Simulation summary

According to HSE06, the (101) surface of Sr8Bi4OF2 (I4/mmm) (ending in SrO over Sr, from the bulk band edges) has an E$_{vac}$ − E$_{CBM}$ of 1.15 eV.
At the r²SCAN level, a (10$\bar{1}$4)-oriented Ge2 Se1 Te1 surface (R$\bar{3}$m, #166) (Ge2 Se1 Te1-terminated, with Ge2 Se1 Te1 beneath, from the bulk band edges) shows an E$_{vac}$ − E$_{CBM}$ of 3.79 eV.
At the r²SCAN level, a (101)-oriented α-silver antimony disulfide surface (C2/c, #15) (terminated by half a layer of Ag, with S beneath, from the bulk band edges) shows an E$_{vac}$ − E$_{CBM}$ of 3.54 eV.
According to HSE06, a (100)-oriented Mo2 O4 Zn1 surface (Fd$\bar{3}$m, #227) (Mo$_{2}$O$_{4}$-terminated, with Zn beneath, from the bulk band edges) has an E$_{vac}$ − E$_{CBM}$ of 1.76 eV.
At the r²SCAN level, a (201)-oriented holmia surface (Ia$\bar{3}$, #206) (O-terminated, with Ho, HoO$_{2}$, 2 O and O beneath, from the bulk band edges) (remark: 4f levels left out) shows an E$_{vac}$ − E$_{CBM}$ of 1.67 eV.
At the HSE06 level, a (110)-oriented Ag1 Ga1 Se1 Te1 surface (Cc, #9) (Ag-terminated, with Te beneath, from the bulk band edges) shows an E$_{vac}$ − E$_{CBM}$ of 4.23 eV.
At the r²SCAN level, a (10$\bar{1}$1)-oriented Ca6 Ga1 N5 surface (P6$_{3}$/mcm, #193) (CaN-terminated, with Ca beneath, from the bulk band edges) shows an E$_{vac}$ − E$_{CBM}$ of 2.51 eV.
At the r²SCAN level, the (10-11) surface of 14H-SiC (P3m1) (ending in Si (out of Si2C2) over SiC (out of Si3C3), C (out of SiC), Si (out of SiC), Si2C2 (out of Si3C3) and Si2C2, from the bulk band edges) shows an E$_{vac}$ − E$_{CBM}$ of 3.66 eV. Experimentally, SiC (6H, P63mc) has an electron affinity of 3.8 eV.
At the r²SCAN level, a (10$\bar{1}$)-oriented Co1 Cu1 O8 P2 surface (P2$_{1}$/m, #11) (terminated by 3 O, with Co beneath, from the bulk band edges) shows an E$_{vac}$ − E$_{CBM}$ of 8.01 eV.
According to r²SCAN+U+rVV10, the (110) surface of Cs3CoBr5 (I4/mcm) (ending in half a plane of Cs2Br2 over Cs, from the bulk band edges) has an E$_{vac}$ − E$_{CBM}$ of 3.01 eV.
At the r²SCAN+U level, the (2-1-16) surface of FeIn(BO3)2 (R-3) (ending in O over B, O, O, O, FeIn and O, from the bulk band edges) shows an E$_{vac}$ − E$_{CBM}$ of 4.43 eV.
According to r²SCAN, a (10$\bar{2}$)-oriented Ba2 N15 Rb1 surface (P2/c, #13) (N-terminated, with RbN beneath, from the bulk band edges) has an E$_{vac}$ − E$_{CBM}$ of 1.54 eV.
According to HSE06, the (01-15) surface of Sr3Mn2O8 (R-3m) (ending in O over 2 O, from the bulk band edges) has an E$_{vac}$ − E$_{CBM}$ of 3.30 eV.
According to HSE06, the (110) surface of Zn2TiO4 (Imma) (ending in half a plane of Zn over ZnTiO4, from the bulk band edges) has an E$_{vac}$ − E$_{CBM}$ of 3.58 eV.
At the HSE06 level, a (101)-oriented strontium titanium oxide surface (Imma, #74) (Sr$_{2}$O$_{2}$-terminated, with O beneath, from the bulk band edges) shows an E$_{vac}$ − E$_{CBM}$ of 1.06 eV. Experimentally, SrTiO3 (perovskite, Pm-3m) has an electron affinity of 4.1 eV (single crystal).
At the r²SCAN level, the (01-12) surface of 15R-ZnS (R3m) (ending in half a plane of S over Zn, S and Zn, from the bulk band edges) shows an E$_{vac}$ − E$_{CBM}$ of 3.73 eV. Measurements on ZnS (zincblende, F-43m) find an electron affinity of 3.9 eV.
According to r²SCAN, a (102)-oriented Bi2 Gd1 I1 O4 surface (P4/mmm, #123) (O-terminated, with O and GdBi$_{2}$I beneath, from the bulk band edges) has an E$_{vac}$ − E$_{CBM}$ of 4.08 eV.
According to r²SCAN+rVV10, the (10-1) surface of TlBi2Cl7 (P-1) (ending in Cl over Cl and 3 Cl, from the bulk band edges) has an E$_{vac}$ − E$_{CBM}$ of 3.91 eV.
According to HSE06, the (110) surface of Ba2RuH6 (Fm-3m) (ending in 2 H over Ba2RuH2, from the bulk band edges) has an E$_{vac}$ − E$_{CBM}$ of 1.33 eV.
At the r²SCAN+U level, a (101)-oriented Ni1 O10 Te2 V2 surface (P$\bar{1}$, #2) (O-terminated, with half a layer of Te and O beneath, from the bulk band edges) shows an E$_{vac}$ − E$_{CBM}$ of 4.58 eV.
According to r²SCAN, a (11$\bar{2}$0)-oriented cuprous hydride surface (P6$_{3}$mc, #186) (CuH-terminated, with CuH beneath, from the bulk band edges) has an E$_{vac}$ − E$_{CBM}$ of 3.78 eV.
At the r²SCAN level, the (101) surface of Zr2Pd2GaBi (I-42d) (ending in half a plane of Pd over ZrBi, Pd and ZrGa, from the bulk band edges) shows an E$_{vac}$ − E$_{CBM}$ of 3.60 eV.
At the r²SCAN level, the (11-2) surface of Cu2MgSiSeS3 (Cm) (ending in Se over Si, from the bulk band edges) shows an E$_{vac}$ − E$_{CBM}$ of 3.61 eV.
At the r²SCAN+rVV10 level, a (10$\bar{1}$1)-oriented Ba3 O1 S2 surface (P$\bar{3}$m1, #164) (terminated by half a layer of Ba, with S, Ba and O beneath, from the bulk band edges) shows an E$_{vac}$ − E$_{CBM}$ of 1.49 eV.